We ran TASK on SnHfF6 (Fm-3m) and found that its hole effective mass (harmonic mean over directions) is 0.768 m_0. When LiCdAs (P63mc) is calculated with HSE06, the calculated energy gap is 0.5 eV. We ran PET-MAD-S 1.6 (machine-learned potential) on CaO4Zn3 (R3m) (remark: without LO-TO splitting) and found that its top zone-centre optical mode is 611 1/cm. We ran PBEsol on CSi (P42/mnm) and found that its lowest zone-center optical phonon frequency (negative if imaginary) is 139.6 1/cm. We ran HSE06 on As2B4PSb (R3m) ((11-20) biaxial strain, ε_∥ = +1%, ε_⊥ = 0) (remark: without LO-TO splitting) and found that its top zone-centre optical mode is 780 1/cm. When Cu2GeS3TeZn (Cm) is calculated with N12, the speed of sound (shear waves, polycrystal) is 2.526 km s⁻¹ and the Debye temperature from elastic wave velocities is 308.9 K. We ran PBEsol on CeCuSi (P63/mmc) and found that its net spin moment is 0.3 Bohr magnetons per atom. In experiments on it, the saturation moment per atom is 0.4 μB (powder, 4.2 K, magnetization to 35 T extrapolated to zero field). We ran PBEsol+U on CdZn3Te4 (P-4m2) (-1.6% biaxial strain in the (001) plane) and found that its strain-induced change in total energy is 2.952 meV atom⁻¹ and its average of the two in-plane principal stresses (tension taken as positive) is -0.973 GPa. We ran r2SCAN+rVV10+SOC on Cs2O3Pb (Cmc21) (remark: doubtful) and found that its V/N is 22 A^3/atom. We ran PET-OMAD-S (machine-learned potential) on CHfRu (P-62m) and found that its ΔE_f is -0.4 eV/atom. When BaY (Cmmm) is calculated with r2SCAN, the volumetric mass density is 4.343 g/cc, the average nearest-neighbor distance is 3.773 Å, the a-axis lattice constant is 4.309 Å, the lattice parameter b is 6.196 Å, the unit cell dimension c is 6.481 Å and the average distance from the Y site to its 8 nearest neighbors is 3.832 Å. When Cd2OTe (I-42d) ((001) biaxial strain, ε_∥ = +3%, ε_⊥ = 0) is calculated with rMGGAC, the calculated energy gap is 0.5 eV. We ran PBEsol+SOC on Ni6Rh3Sc2Y (C2/m) and found that its net spin moment is 0.2 Bohr magnetons per atom. When AgCaClSe (R-3m) (ε_biax = +1.5% in the (0001) plane) is calculated with rVV10 (remark: without LO-TO splitting), the top zone-centre optical mode is 235 1/cm. We ran r2SCAN on AlGaNbTi (Pmmm) ((100) biaxial strain, ε_∥ = +2%, ε_⊥ = 0) and found that its average nearest-neighbor distance is 2.828 Å, its minimum distance from Al to its nearest neighbors is 2.828 Å and its maximum distance from Al to its first-shell neighbors is 2.918 Å. When CuMg3Sc4 (P4/mmm) is calculated with HSE06, the DOS near E_F (about ±0.2 eV) is 0.648 states/eV per atom. When GeO6SiSn (P312) ((0001) biaxial strain, ε_∥ = -4.5%, ε_⊥ = 0) is calculated with SevenNet-l3i5 (machine-learned potential) (remark: without LO-TO splitting), the top zone-centre optical mode is 835 1/cm. We ran r2SCAN+D3(BJ) on HfS2Se2Zr (Cm) (+3% strain along the [010] axis, no transverse cell relaxation) and found that its calculated energy gap is 1.0 eV. We ran r2SCAN on Ga2LuN5Sc2 (R-3m) (remark: doubtful) and found that its average lattice thermal conductivity at 300 K is 5.063 W/(m K), its c-axis lattice thermal conductivity at 300 K is 2.907 W/(m K) and its average lattice thermal conductivity of the isotopically pure crystal at 300 K is 5.080 W/(m K). We ran PBEsol on MoP4 (C2/m) and found that its ΔE_f is -0.4 eV/atom. When MoNbV2 (C2) is calculated with r2SCAN, the V/N is 15 A^3/atom. We ran PBEsol on Ba2C3CdN6 (C2/m) (remark: doubtful: the cell and its end members may not have kept one structure) and found that its mixing energy relative to CdCN2 and BaCN2 in the R-3m structure is 20.41 meV atom⁻¹. When Ag4Au3 (Immm) (+3.6% strain along the [010] axis, no transverse cell relaxation) is calculated with r2SCAN, the lowest zone-center optical phonon frequency (negative if imaginary) is 28.66 1/cm. We ran LDA on Au5Mn (P-62m) (at a pressure of 9 GPa) and found that its DOS near E_F (about ±0.2 eV) is 0.445 states/eV per atom, its spin polarisation of the electronic states near the Fermi level is -31.12 % and its maximum local spin moment is 3.735 μB. When MoPd3Ti4 (P4/mmm) is calculated with HSE06, the V/N is 16 A^3/atom. We ran PBEsol on NbSe4Zr (I-4m2) (uniaxial [001] strain of -1.5%) and found that its electrical resistivity at 300 K is 124 micro-ohm cm. We ran r2SCAN+D3(BJ) on Ag2ZnSiSSe3 (Cm) (-1.6% biaxial strain in the (100) plane) and found that its strain-induced change in total energy is 3.285 meV atom⁻¹ and its average of the two in-plane principal stresses (tension taken as positive) is -1.405 GPa. We ran SevenNet-l3i5 (machine-learned potential) on MgSi2SrZn (I-4m2) and found that its elastic tensor component C44 is 22.24 GPa, its Poisson's ratio (Hill) is 0.318, its isotropic aggregate V_P is 4.622 km s⁻¹, its speed of sound (shear waves, polycrystal) is 2.389 km s⁻¹ and its Debye temperature from elastic wave velocities is 289.9 K. When Br2ClIn2Na (I4/mmm) is calculated with HSE06, the CBM effective mass is 0.40 m_0. We ran PBEsol on AlGa3Ge4Pt4 (P-43m) (uniaxial [001] strain of -2%) and found that its DOS near E_F (about ±0.4 eV) is 0.308 states/eV per atom, its strain-induced change in total energy is 1.306 meV atom⁻¹ and its σ (uniaxial, tension positive) is -1.200 GPa. We ran SevenNet-0 (machine-learned potential) on BaLaTe2 (R-3m) (+2% biaxial strain in the (0001) plane, other dimensions held) (remark: without LO-TO splitting) and found that its top zone-centre optical mode is 96 1/cm. We ran PBEsol on N3Rb (R-3m) and found that its lowest zone-center optical phonon frequency (negative if imaginary) is 114.4 1/cm, its mean clamped-ion dielectric constant is 2.234, its directionally averaged long-wavelength refractive index is 1.495 and its birefringence (n_e − n_o) is 0.367.